Within r²SCAN, TaV6Ir (#200) is found to have a volume per atom of 14.1 A^3/atom.
Mn2CrI6 (#58) was studied in r2SCAN+U+rVV10, where its volumetric mass density equals 5.05 g/cm³.
(C2H8N)2(Br2)Br2 (P-1) was studied in r2SCAN+D4, where its volume per atom equals 11.9 A^3/atom.
LiTaF6 (#225) was studied in PBE, where its heat of formation equals -3.26 eV/atom.
Within PBEsol+DMFT at 600 K with a fixed double counting, paramagnetic, Mn4Co3Al (#229) (double counting: fixed, kelvin: 600) is found to have a paramagnetic DMFT band gap of 0.0 eV, a largest long-time local moment (z component, paramagnetic DMFT) of 3.1 μB and a largest DMFT instantaneous local moment m_inst along the spin quantisation axis of 3.37 μB.
PdTiF6 (#225) was studied in r²SCAN, where its heat of formation equals -2.81 eV/atom.
Within r2SCAN+rVV10, TlAgHgTeSe (#62) is found to have a bulk modulus K of 30 GPa.
HgCdF4 (#141) was studied in HSE06, where its volume per atom equals 13.8 A^3/atom.
Within PBE, thortveitite-type Mg2P2O7 is found to have a heat of formation of -2.52 eV/atom.
Within r2SCAN+U, CuV2O6 (#6) is found to have a computed bandgap of 0.91 eV.
SrF2 (#129) was studied in r²SCAN, where its modulus of rigidity equals 29 GPa and its E-modulus equals 76 GPa. As measured, SrF2 (Fm-3m) has a Young's modulus of 89 GPa. As measured, SrF2 (cubic, Fm-3m) has a shear modulus of 35 GPa (293 K, polycrystal average from single-crystal data).
Within r²SCAN, Li3Ru4Rh2Si3 (#139) is found to have a net magnetic moment μ of 0.00 μ_B/atom.
Within PBE, Rh2Te3 (#60) is found to have a net magnetic moment μ of 0.00 μ_B/atom.
Tl3ZnCl5 (#225) was studied in r2SCAN+rVV10, where its net magnetic moment μ equals 0.00 μ_B/atom.
Within r2SCAN+D4, I5Br2Cl (#1) is found to have a volumetric mass density of 4.23 g/cm³ and an energy above the convex hull of competing phases of 36 meV per atom.
Within r2SCAN+U+rVV10, Sr2VO3Cl (P4/nmm) is found to have a volumetric mass density of 4.72 g/cm³ and an energy above the convex hull of competing phases of -8 meV per atom.
Within RPBE, Ti3O5 (C2/m) (compare: mixture) is found to have a V0 (RPBE) of 11.14 A^3/atom and a RPBE formation energy of -2.757 eV/atom. Measurements on Ti3O5 (Cmcm) find a volume of 10.77 Å³/atom (diffraction). Measurements on Ti3O5 (β) find a formation enthalpy of -585 kcal/mol, or -3.17 eV/atom (298 K).
anti-PbO-type CoSe was studied in r²SCAN, where its heat of formation equals -0.22 eV/atom. In the lab, CoSe (P63/mmc) shows a formation enthalpy of -14.6 kcal/mol (298 K).
Within r²SCAN, Yb2Mg(BO3)2 (#166) is found to have a high-frequency dielectric constant ε∞ (r2SCAN) of 4.35.
Sc2MgPt2 (P4/mbm) was studied in r²SCAN, where its volumetric mass density equals 8.80 g/cm³, its energy above the convex hull of competing phases equals 20 meV per atom, its cohesive energy Ec equals 5.31 eV/atom and its DOS at the Fermi level equals 0.79 per eV per atom.
Within r²SCAN, CsSbBr6 (#148) is found to have a volumetric mass density of 4.22 g/cm³, an energy above the convex hull of competing phases of 19 meV per atom and a cohesive energy Ec of 2.32 eV/atom.
Within r2SCANh, Lu3Ta2O9(OH) (#9) is found to have a volume per atom of 12.1 A^3/atom.
Within HSEsol, Li2Mg3Te4 (#111) is found to have a heat of formation of -1.03 eV/atom.
AuAsSe (#14) was studied in r2SCAN+rVV10, where its volumetric mass density equals 8.13 g/cm³, its energy above the convex hull of competing phases equals -10 meV per atom and its cohesive energy Ec equals 3.28 eV/atom.